According to HSE06 hybrid DFT, MgCd3S4 (Pmn21) has a theoretical band gap of 2.8 eV.
At the r2SCAN meta-GGA level, Sr2ScNbO6 (P21/c) shows a theoretical band gap of 3.5 eV.
At the r2SCAN+U+rVV10 level, Mn<sub>3</sub>WO<sub>6</sub> (R3, #146) shows a largest atomic moment of 4.17 μB, a magnetisation of 0.51 T and a lead of parallel spins over the best other order of -35 meV per magnetic atom. Measurements on it find an ordered moment of 4.4 μB (Ni3TeO6-type, for Mn, 5 K, neutron powder diffraction).
According to HSE06 hybrid DFT, KCr<sub>3</sub>S<sub>5</sub> (C2/m, #12) has a theoretical least direct gap of 2.13 eV.
At the r2SCAN meta-GGA level, SrScNi (Cmcm, #63) shows a bulk modulus of 33 GPa.
At the r2SCAN+rVV10 level, Al<sub>4</sub>GeTe<sub>4</sub> (I-4, #82) shows a density of 4.36 g/cm³, an energy above competing phases of -41 meV/atom and a cohesive energy of 3.67 eV/atom.
At the r2SCAN meta-GGA level, In<sub>4</sub>Ge<sub>2</sub>O<sub>8</sub>(OH)F<sub>3</sub> (Pc, #7) shows a formation energy of -2.0 eV/atom.
According to r2SCAN meta-GGA, the Ba<sub>4</sub>Sn<sub>3</sub>O<sub>10</sub>(001) surface (I4/mmm, #139) has a surface energy of 0.5 J/m2.
At the r2SCAN meta-GGA level, the W<sub>9</sub>C<sub>4</sub>(10-12) surface (R32, #155) shows a surface energy of 3.2 J/m2.
At the r2SCAN meta-GGA level, the (210) surface of B2 IrAl (Pm-3m) shows a work function of 4.6 eV.
At the r2SCAN meta-GGA level, Zn<sub>3</sub>BeSe<sub>4</sub> (P-43m, #215) shows an electron effective mass of 0.17 m_e.
At the r2SCAN meta-GGA level, TaW<sub>4</sub> (R-3m, #166) (slab: large) shows an adsorption energy of H2O by r2SCAN of -0.91 eV, an adsorption energy of NH3 by r2SCAN of -1.27 eV and an adsorption energy of H2O less that of NH3 by r2SCAN of 0.367 eV.
According to r2SCAN meta-GGA, the Ta<sub>2</sub>Ge(001) surface (Pnma, #62) has a work function of 4.4 eV.
According to r2SCAN meta-GGA, Sc<sub>6</sub>Ni<sub>2</sub>Pd (Immm, #71) has a bulk modulus of 85 GPa.
According to DFT (PBEsol), the half-Heusler TiRhSn(100) surface has a surface energy of 1.4 J/m2.
According to r2SCAN meta-GGA, HfCo<sub>2</sub>Al<sub>5</sub> (I4/mmm, #139) has a density of 6.33 g/cm³, an energy above competing phases of 14 meV/atom, a cohesive energy of 4.70 eV/atom and a states at Fermi level of 0.37 per eV per atom.
At the r2SCAN meta-GGA level, the (112) surface of YZrRu2 (P4/mmm) shows a surface energy of 2.1 J/m2.
According to r2SCAN+rVV10, BiP<sub>5</sub> (P2<sub>1</sub>/m, #11) has a density of 4.64 g/cm³, a cohesive energy of 3.36 eV/atom and a states at Fermi level of 0.03 per eV per atom.
According to r2SCAN+rVV10, Na2CuAl7 (P4mm) has a volume of 19 Å³/atom.
According to r2SCAN meta-GGA, the Sc<sub>4</sub>CoRu<sub>3</sub>(114) surface (I4/mmm, #139) has a surface energy of 1.9 J/m2.
At the r2SCAN meta-GGA level, the ThAuAl<sub>2</sub>(021) surface (Cmcm, #63) shows a work function of 3.2 eV.
According to r2SCAN+rVV10, Tl<sub>2</sub>Cu<sub>2</sub>GeSe<sub>4</sub> (Ibam, #72) has a volume of 24 Å³/atom.
At the r2SCAN+rVV10 level, ordered GeTe<sub>0.2</sub>Se<sub>0.8</sub> (Cm, #8) shows a volume of 24 Å³/atom.
At the r2SCAN meta-GGA level, TiNb<sub>2</sub>C<sub>2</sub> (R-3m, #166) shows a mean linear thermal expansion at 300 K in the full quasi-harmonic approximation by r2SCAN of 5.2 10⁻⁶/K and a share of the positive part of the expansion at 300 K that modes with a negative Grüneisen parameter cancel, by r2SCAN of 0.00 %.
According to r2SCAN meta-GGA, MgHfN<sub>2</sub> (I4<sub>1</sub>/amd, #141) has a theoretical band gap of 1.2 eV.
At the r2SCAN meta-GGA level, Gd3Sc5O12 (Ia-3d) (remark: the magnetic order is undecided) shows a magnetic moment of 0.0 μB/atom.
At the PBEsol+U+V (U and V by linear response) level, Ti<sub>6</sub>Ga<sub>2</sub>O (Fm-3m, #225) (element: Ti) shows a largest moment of an atom by PBEsol+U+V of 0.00 μB.
At the HSE06 hybrid DFT level, Tl2HgSnTe4 (I-42m, #121) shows a theoretical band gap of 0.5 eV.
At the r2SCAN+rVV10 level, Al2Te4O11 (P21/c) shows a shear modulus of 43 GPa and a Young's modulus of 106 GPa.
According to B3LYP, Ba<sub>7</sub>InTa<sub>16</sub>O<sub>48</sub> (Cm, #8) has a formation energy of -3.2 eV/atom.
According to G0W0@r2SCAN (with r2SCAN's spin-orbit coupling added), Cs<sub>2</sub>Sn<sub>2</sub>ICl<sub>5</sub> (Amm2, #38) has a theoretical least direct gap by G0W0 with spin-orbit coupling of 2.17 eV and a theoretical excess of the least direct gap over the band gap by G0W0 with spin-orbit coupling of 0.00 eV.
According to HSE06 hybrid DFT, Mg<sub>4</sub>Ta<sub>2</sub>O<sub>9</sub> (P3c1, #158) has a theoretical band gap of 5.9 eV.